First-principles data

Crystal, Symmetry, System, Method, Calculated electronic band gap [eV], observed
Sn3Ag2Ni2, "Amm2, orthorhombic", -, HSE03, 0.00, -
ZnCu2Ca2O2S2, "I4/mmm, tetragonal", -, mBJ, 1.72, -
ZrSrN2, "I-42d, tetragonal", -, LDA, 2.06, -
Cu5Ta, "P-62m, hexagonal", -, HSE06, 0.00, -
Ti3SiC4, "P-6m2, hexagonal", -, HSE06, 0.00, -
Sn2MoHfSe8, "C2/m, monoclinic", "biaxial ε_∥ = -2.25%, (010) plane", rev-vdW-DF2, 0.00, -
VZrHfTe6, "Cm, monoclinic", "AFM, alternating (010) planes", HSE06+D3(BJ), 0.00, -
NiPtBa2Sb2, "P-6m2, hexagonal", -, HSE06, 0.00, -
BiHg3I3, "Pm, monoclinic", uniaxially strained by -3% along [010], PBEsol, 0.00, -
WPd2NiGe2, P-4m2, at 6 GPa, WC, 0.00, -
Mg2PbS3, "P3m1, trigonal", -, HSE06, 2.18, -
WS2, P-6m2, -, HSE06+D3, 2.01, "WS2 (P-6m2): optical gap = 2.0 eV (film, 1 layer, photoluminescence)"
MoV2O6, "P-31m, trigonal", "biaxial ε_∥ = +2.4%, (0001) plane", HSE06, 0.00, -
SnSi4Ge5, "Imm2, orthorhombic", "[100], [001] shear strain component = +6.75%", PBEsol, 0.00, -
Ca2ZnIn2, C2/m, -, HSE06, 0.00, -
W3Mo3Si2, "R32, rhombohedral", "biaxial ε_∥ = +1%, (0001) plane", HSEsol+SOC, 0.00, -
Y3Sc2SiTe5, C2/m, +1.6% biaxial strain in the (010) plane, PBEsol, 0.00, -
Ca2Cs4Cl4IBr3, "Amm2, orthorhombic", uniaxially strained by +0.5% along [010], LDA, 4.10, -
KAgHgS2, C2/m, -, B3LYP, 1.54, -
Ga6PAs5, "C2, monoclinic", -, HSE06, 1.50, -
PtLaBa, "P4/nmm, tetragonal", -, SOGGA, 0.00, -
GaCd2LiS4, "I-4, tetragonal", -, HSE06, 3.03, -
Cu3Si, "Fm-3m, cubic", -, r2SCAN+SOC, 0.00, -
Ga3In2As3Sb2, "R3m, rhombohedral", uniaxially strained by +0.75% along [0001], HSE06, 0.00, -